Computed values

1. Cd2ZnSTe2 (Imm2, #44): PET-MAD-S 1.6 (machine-learned potential) lattice thermal conductivity at room temperature, averaged over x, y and z 3.656 W/m-K, isotropic average of the lattice thermal conductivity tensor at room temperature in the absence of isotopic disorder 3.722 W/m-K
2. Ga2SbBi (I-42d, #122): PET-MAD-S 1.6 (machine-learned potential) lattice thermal conductivity at room temperature, averaged over x, y and z 14.73 W/m-K, lattice thermal conductivity perpendicular to the c axis at room temperature 14.88 W/m-K, lattice thermal conductivity parallel to c (300 K) 14.44 W/m-K, isotropic average of the lattice thermal conductivity tensor at room temperature in the absence of isotopic disorder 14.88 W/m-K
3. germanium nitride (Ge3N4) (I-43d, #220): DFT-PBEsol (remark: doubtful: two programs disagree under PBEsol) lattice thermal conductivity at room temperature, averaged over x, y and z 66.56 W/m-K, isotropic average of the lattice thermal conductivity tensor at room temperature in the absence of isotopic disorder 75.57 W/m-K
4. MgZn4O5 (I4/mmm, #139), biaxial ε∥ = +1.5%, (100) plane: DFT-r2SCAN lattice thermal conductivity at room temperature, averaged over x, y and z 8.508 W/m-K, lattice thermal conductivity perpendicular to the c axis at room temperature 9.211 W/m-K, isotropic average of the lattice thermal conductivity tensor at room temperature in the absence of isotopic disorder 8.598 W/m-K
5. SnSi3 (P-3m1): PET-OMat-S (machine-learned potential) lattice thermal conductivity at room temperature, averaged over x, y and z 39.21 W/m-K, lattice thermal conductivity perpendicular to the c axis at room temperature 44.45 W/m-K, lattice thermal conductivity parallel to c (300 K) 28.75 W/m-K, isotropic average of the lattice thermal conductivity tensor at room temperature in the absence of isotopic disorder 42.98 W/m-K
6. GeSi2 (I-4m2, #119), biaxial ε∥ = -1%, (001) plane: PET-MAD-S 1.6 (machine-learned potential) lattice thermal conductivity at room temperature, averaged over x, y and z 79.46 W/m-K, lattice thermal conductivity perpendicular to the c axis at room temperature 87.08 W/m-K, isotropic average of the lattice thermal conductivity tensor at room temperature in the absence of isotopic disorder 90.39 W/m-K
7. cadmium telluride (CdTe) (P4_2/mnm, #136): PET-MAD-S 1.6 (machine-learned potential) lattice thermal conductivity at room temperature, averaged over x, y and z 2.043 W/m-K, lattice thermal conductivity perpendicular to the c axis at room temperature 1.777 W/m-K, lattice thermal conductivity parallel to c (300 K) 2.574 W/m-K, isotropic average of the lattice thermal conductivity tensor at room temperature in the absence of isotopic disorder 2.062 W/m-K [lab value: CdTe (F-43m): thermal conductivity 7.5 W/(m K) (300 K); CdTe (cubic, F-43m): thermal conductivity 6.3 W/(m K) (300 K); CdTe (sphalerite, F-43m): thermal conductivity 5.85 W/(m K) (300 K)]
8. Zn4S3Se (R3m, #160): PET-OMAD-S (machine-learned potential) lattice thermal conductivity at room temperature, averaged over x, y and z 18.04 W/m-K, lattice thermal conductivity perpendicular to the c axis at room temperature 19.90 W/m-K, lattice thermal conductivity parallel to c (300 K) 14.30 W/m-K, isotropic average of the lattice thermal conductivity tensor at room temperature in the absence of isotopic disorder 19.02 W/m-K
9. Hg4TeSe3 (P-43m): DFT-PBEsol (remark: metallic, and in good metals electrons carry most of the heat; the lattice part leaves out scattering by electrons, so may be too high) lattice thermal conductivity at room temperature, averaged over x, y and z 0.738 W/m-K, isotropic average of the lattice thermal conductivity tensor at room temperature in the absence of isotopic disorder 0.739 W/m-K
10. lanthanum yttrium oxide (LaYO3) (P3m1, #156), biaxial ε∥ = -1.5%, (0001) plane: PET-OMat-S (machine-learned potential) lattice thermal conductivity at room temperature, averaged over x, y and z 3.979 W/m-K, lattice thermal conductivity perpendicular to the c axis at room temperature 3.955 W/m-K, lattice thermal conductivity parallel to c (300 K) 4.026 W/m-K, isotropic average of the lattice thermal conductivity tensor at room temperature in the absence of isotopic disorder 3.979 W/m-K
11. barium zinc oxysulfide (BaZnOS) (Cmcm, #63): PET-MAD-S 1.6+D3(BJ) (machine-learned potential) lattice thermal conductivity at room temperature, averaged over x, y and z 3.843 W/m-K, isotropic average of the lattice thermal conductivity tensor at room temperature in the absence of isotopic disorder 3.873 W/m-K
12. chalcopyrite silver indium selenide (I-42d, #122): DFT-r2SCAN (remark: doubtful) lattice thermal conductivity at room temperature, averaged over x, y and z 0.980 W/m-K, lattice thermal conductivity perpendicular to the c axis at room temperature 0.993 W/m-K, isotropic average of the lattice thermal conductivity tensor at room temperature in the absence of isotopic disorder 0.983 W/m-K [lab value: thermal conductivity 3 W/(m K) (chalcopyrite, 300 K), thermal conductivity 3 W/(m K) (298 K)]
13. delafossite CuAlO2 (R-3m), -2% biaxial strain in the (11-20) plane: PET-MAD-S 1.6 (machine-learned potential) lattice thermal conductivity at room temperature, averaged over x, y and z 69.26 W/m-K, lattice thermal conductivity perpendicular to the c axis at room temperature 60.40 W/m-K, lattice thermal conductivity parallel to c (300 K) 86.98 W/m-K, isotropic average of the lattice thermal conductivity tensor at room temperature in the absence of isotopic disorder 70.65 W/m-K [lab value: unstrained CuAlO2 (delafossite, R-3m): thermal conductivity 3.5 W/(m K) (298 K), thermal conductivity 3.5 W/(m K) (298 K, bulk material)]
14. Sc2InAl2N5 (R-3m, #166), biaxial ε∥ = -1.2%, (0001) plane: PET-MAD-S 1.6 (machine-learned potential) lattice thermal conductivity at room temperature, averaged over x, y and z 13.63 W/m-K, lattice thermal conductivity perpendicular to the c axis at room temperature 15.22 W/m-K, lattice thermal conductivity parallel to c (300 K) 10.45 W/m-K, isotropic average of the lattice thermal conductivity tensor at room temperature in the absence of isotopic disorder 13.64 W/m-K
15. In4SbP3 (P-43m, #215): DFT-r2SCAN lattice thermal conductivity at room temperature, averaged over x, y and z 20.24 W/m-K, isotropic average of the lattice thermal conductivity tensor at room temperature in the absence of isotopic disorder 20.36 W/m-K
16. tellurium dioxide (TeO2) (C2, #5), under 4.5 GPa: PET-OMat-S (machine-learned potential) lattice thermal conductivity at room temperature, averaged over x, y and z 2.720 W/m-K, isotropic average of the lattice thermal conductivity tensor at room temperature in the absence of isotopic disorder 2.732 W/m-K [lab value: TeO2 (paratellurite, P41212) at ambient pressure: thermal conductivity 3 W/(m K) (single crystal)]